DFT results

Crystal & Symmetry & System & Functional & Remark & Atomic volume [Å³ per atom] & measured \\
\hline
tetragonal Ca6Mg2CN & P4/mmm, tetragonal & - & BLYP & - & 26.9 & - \\
monoclinic Pd8Sn3 & C2/m, monoclinic & ε_[100] = +1.5%, uniaxial & PET-OMAD-S (machine-learned potential) & - & 15.9 & - \\
orthorhombic C2Cl4N3P & Cmcm, orthorhombic & 2 GPa & HSE06+D3 & - & 17.8 & - \\
hexagonal zirconium digermanide & P6222, hexagonal & - & r2SCAN+SOC & - & 18.1 & ZrGe2 (Cmcm): volume 17.78 Å³/atom (diffraction) \\
PuPt3 & P4/mmm & - & DFT-r2SCAN & not the ground state & 17.7 & PuPt3 (Pm-3m): volume 17.32 Å³/atom (diffraction) \\
tetragonal Sc2CoAl & P4/mmm, tetragonal & - & MACE-MPA-0 (machine-learned potential) & - & 17.2 & - \\
trigonal Hf2Zr3N4 & P-3m1, trigonal & +1.5% equibiaxial strain in (0001) & r2SCAN-L & - & 13.5 & - \\
orthorhombic CrRuP & Pnma, orthorhombic & 2.5 GPa & MACE-MPA-0 (machine-learned potential) & doubtful: it relaxed to a cell whose proportions differ from the given one's by over 8% & 12.5 & - \\
HfZrO2Se2 & Pmm2 & at 8 GPa & rSCAN & - & 18.5 & - \\
tetragonal Cu5SnSi & P4/mmm, tetragonal & ε_[110] = -2%, uniaxial & DFT-PBEsol & - & 13.7 & - \\
NbMoO5 & Pmma & - & DFT-r2SCAN & - & 12.3 & - \\
triclinic C6H2B2Cl2Se4 & P-1, triclinic & - & r2SCAN+D3(BJ)-ATM & - & 19.4 & - \\
tetragonal BaPd2Sb2 & I4/mmm, tetragonal & ε_[100] = +3.6%, uniaxial & PET-MAD-S 1.6 (machine-learned potential) & - & 25.3 & - \\
cubic Mg6TiS8 & Fm-3m, cubic & - & SevenNet-l3i5 (machine-learned potential) & - & 18.8 & - \\
monoclinic LiSeAsS & Cm, monoclinic & +1% equibiaxial strain in (100) & DFT-HSE06 & - & 20.7 & - \\
tetragonal FeCo2Sn & P4/mmm, tetragonal & -1.6% equibiaxial strain in (001) & DFT-PBEsol & - & 12.8 & - \\
kesterite copper cadmium germanium selenide & - & - & DFT-PBEsol & - & 22.7 & - \\
tetragonal CdB2Te4 & I422, tetragonal & - & DFT-PBEsol & - & 24.5 & - \\
rhombohedral La4CuAg2Ga & R-3m, rhombohedral & - & SevenNet-l3i5 (machine-learned potential) & - & 26.9 & - \\
cubic Cu7Ge & Fm-3m, cubic & - & rMS-RPBEl & - & 11.9 & - \\
V & Im-3m & +1% biaxial strain in the (111) plane & DFT-PBEsol & - & 13.0 & unstrained V (Im-3m): volume 13.86 Å³/atom (diffraction) \\
orthorhombic NbW2Ge2Si4 & Fmm2, orthorhombic & - & DFT-PBEsol & - & 14.2 & - \\
monoclinic SrBa2PbTe4 & P2/m, monoclinic & - & WC & - & 38.1 & - \\
tetragonal Pt2SSe & P-4m2, tetragonal & - & GAM & - & 20.7 & - \\